Calculations on CaGaH₅ (F4̄3m) with r²SCAN (remark: without LO-TO splitting) yield a highest zone-center phonon of 1939 cm-1. Calculations on BaTiNb2O8 (P-3m1) (-1.5% uniaxial strain along [11-20]) with r²SCAN (remark: without LO-TO splitting) yield a highest zone-center phonon of 967 cm-1. With r²SCAN+D3(BJ), we obtain for SbS (P3̄m1) (strained +1.5% in shear between [112̄0] and [0001]) (remark: without LO-TO splitting) a highest zone-center phonon of 279 cm-1. With MACE-MPA-0+D3(BJ) (machine-learned potential), we obtain for 1T-PtS₂ (P3̄m1) (remark: without LO-TO splitting) a highest zone-center phonon of 325 cm-1. In the lab, PtS2 (P-3m1) shows a highest zone-centre phonon of 343 cm⁻¹ (film, Raman). With MACE-MPA-0 (machine-learned potential), we obtain for HfZrAu₂ (P4mm) (remark: without LO-TO splitting) a highest zone-center phonon of 192 cm-1. Calculations on In3AlAs2Sb2 (P3m1) (at 6 GPa) with MACE-MPA-0+D3(BJ) (machine-learned potential) (remark: without LO-TO splitting) yield a highest zone-center phonon of 362 cm-1. With LDA, we obtain for RbKNaAs (P63mc) (remark: without LO-TO splitting) a highest zone-center phonon of 168 cm-1. With LDA, we obtain for Zr₄TiZn (P4/mmm) (remark: without LO-TO splitting) a highest zone-center phonon of 231 cm-1.